Calculated properties

formula  space group  system  observed  functional  remark  result
cubic Ag7Pb  Fm-3m, #225  -  -  hybrid DFT (HSE06)  -  bulk modulus B 76 GPa
Si2H12B2N2  P21/c  -  -  r2SCAN+rVV10  -  effective mass of electrons 0.91 mₑ
cubic MgTi2O4  Fd-3m, #227  +1.2% uniaxial strain along [111]  -  BEEF-vdW  -  DOS within ~0.4 eV of E_F 0.631 states/eV per atom
tetragonal In2GaSbAs4  I-42m, #121  on the lattice of In2GaAlAs4  -  DFT (LDA)  -  DOS within ~0.2 eV of E_F 0.283 states/eV per atom
cubic CH4  I-43m, #217  at 1.5 GPa  -  DFT (r2SCAN)  doubtful  harmonic average of the effective mass of holes over crystal directions 1.495 mₑ
orthorhombic Y3Sc2GaN6  Pmm2, #25  -  -  MVS  doubtful  effective mass of electrons 0.26 mₑ
tetragonal CdO  P4_2/mmc, #131  -  CdO (Fm-3m): optical gap 2.1 eV (mostly optical data, may exceed electronic gap)  DFT-PBEsol  -  computed VBM–CBM gap 0.00 eV
VO2  Cmcm  -  -  hybrid DFT (HSE06)  -  highest spin moment of any atom 1.826 μB
monoclinic Zr3VMoC5  Cm, #8  -  -  PET-OMat-S (machine-learned potential)  -  bulk modulus B 238 GPa
CrAs3Se6S2  C2/m  -  -  mBEEF  -  DOS within ~0.4 eV of E_F 0.331 states/eV per atom; electron spin polarization in an energy window around E_F 0.80 %; highest spin moment of any atom 2.776 μB
monoclinic C8H12  C2/c, #15  at 2 GPa  -  r2SCAN+D3(BJ)  doubtful: two programs disagree under rVV10  effective mass of electrons 1.23 mₑ
orthorhombic ZnGaSnBi3  Imm2, #44  -  -  PET-OMAD-S (machine-learned potential)  -  atomic volume 33.3 A^3/atom
monoclinic PbVO3  P2_1/m, #11  spins alternating (010) planes  -  DFT (r2SCAN)  -  highest spin moment of any atom 0.763 μB; ΔE with respect to the FM-initialized state 17.59 meV per V atom
tetragonal Yb2NiPdSb2  P-4m2, #115  -  -  AM05  4f moments left out  total magnetic moment per atom 0.00 Bohr magnetons per atom
monoclinic Hf3ZrPd4Ge4  Cm, #8  +1% uniaxial strain along [100]  -  PET-OMat-S (machine-learned potential)  -  energy relative to the unstrained structure 0.729 meV atom⁻¹; σ (uniaxial, tension positive) 1.341 GPa
monoclinic NbP2  C2/m, #12  -  -  HISS  -  atomic volume 15.6 A^3/atom
monoclinic HfZr2PdNi3P4  Pm, #6  -  -  SevenNet-l3i5 (machine-learned potential)  -  bulk modulus B 142 GPa
AlB2-type ZrB2  P6/mmm  -  volume 10.18 Å³/atom (diffraction)  hybrid DFT (HSE06)  -  atomic volume 10.2 A^3/atom
CsCl-type CsBr  Pm-3m  -1.6% biaxial strain in the (110) plane  unstrained CsBr (Pm-3m): band gap 7.3 eV  DD-r2SCANH  -  computed lowest direct bandgap 7.149 eV
WMoPd4  P4/mmm  +3% shear strain between [001] and [110]  -  MVS  -  computed VBM–CBM gap 0.00 eV
rhombohedral Mn2NiMoO6  R3, #146  -  -  DFT (r2SCAN)  doubtful  DOS within ~0.2 eV of E_F 0.412 states/eV per atom; electron spin polarization in an energy window around E_F -98.41 %; highest spin moment of any atom 4.247 μB
monoclinic Sc4H11F  Cm, #8  -  -  DFT (LDA)  -  DOS within ~0.4 eV of E_F 0.055 states/eV per atom
tetragonal SrNa2S2  I4/mmm, #139  -  -  PET-OMAD-S (machine-learned potential)  -  ΔH_f -1.29 eV per atom
Cr3Ge  Pm-3n  -1% uniaxial strain along [111]  -  mBEEF  -  atomic volume 11.4 A^3/atom